Computed values

Calculations on neutral antisite Co on the B sublattice in Sc₂Co₆B (space group No. 225) (36-atom cell) with HSE06 yield a density of states within about 0.4 eV of the Fermi level of 0.303 states/eV per atom, a spin polarisation near the Fermi level of -10.83 %, a net spin moment of the cell of 29.88 μB and a largest spin moment on one atom of 2.007 μB.

Calculations on a (110) slab of Rh₃Pd (space group No. 123) (7.6 Å film) with HISS yield a theoretical band gap of 0.00 eV.

With PET-MAD-S 1.6 (machine-learned potential), we obtain for a neutral Au-on-Bi antisite in MgAu5Bi (space group P4/mmm) (28-atom cell, from the pure elements) a formation energy of 0.31 eV.

Calculations on a neutral Zn vacancy (4-fold site) in Ba2Pd4Zn3Ga (space group P-4m2) (30-atom cell) with r²SCAN yield a density of states within about 0.4 eV of the Fermi level of 0.420 states/eV per atom.

With PET-MAD-S 1.6 (machine-learned potential), we obtain for neutral antisite W on the Au sublattice in WPt₆Au (space group No. 123) (32-atom cell, from the pure elements) a formation energy of 0.10 eV.

Calculations on K₂Hg₂AsSb (space group No. 156) with PET-OMat-S (machine-learned potential) yield a lowest optical phonon at the zone centre (negative if imaginary) of 26.16 cm⁻¹.

With PBEsol, we obtain for Ge substituting for B in RbZn2BO3Cl2 (space group R32) (1 in 4) a net spin moment of the cell of 1 μB and a largest spin moment on one atom of 0.122 μB.

Calculations on the (10-10) surface of CoAl5 (space group P-3m1) (7.3 Å film) with r²SCAN yield a surface energy of 1.17 J/m².

With HSE06+D3, we obtain for MnS₆F₂ (space group No. 12) (remark: not the ground state) a theoretical band gap of 2.53 eV.

With r²SCAN, we obtain for HfV₂WN₂ (space group No. 99) a volume of 11.7 Å³ per atom.

With r²SCAN, we obtain for the neutral Co vacancy in CrCo₂Ge (space group No. 225) (32-atom cell, from the pure elements) a formation energy of 1.22 eV.

Calculations on an atomically thin sheet of TaSnSe₄ (space group No. 12) (1 layer) with r²SCAN+D3(BJ) yield a mean distance to the nearest neighbour of 2.616 Å, a height between the outermost atoms of 3.085 Å, a lattice constant a of 3.665 Å and a lattice constant b of 6.739 Å.

With r²SCAN, we obtain for Mg₆AuGa (space group No. 139) a volume of 20.0 Å³ per atom.

Calculations on neutral antisite Mo on the Nb sublattice (site 1 of 2) in ordered Ta₀.₂₅Nb₀.₇₅Mo (space group No. 47) (32-atom cell) with r²SCAN yield a mean outward shift of the defect site's first shell of neighbours of -0.024 Å and a largest shift of a host atom of 0.025 Å.

Calculations on a (010) slab of Rh₂AsBi (space group No. 14) (9.8 Å film) with r²SCAN yield a surface energy of 0.86 J/m².

With r²SCAN, we obtain for Sr₂In₂O₅ (space group No. 12) a volume of 14.8 Å³ per atom. In experiments on Sr2In2O5 (Ima2), the volume is 15.46 Å³/atom (diffraction).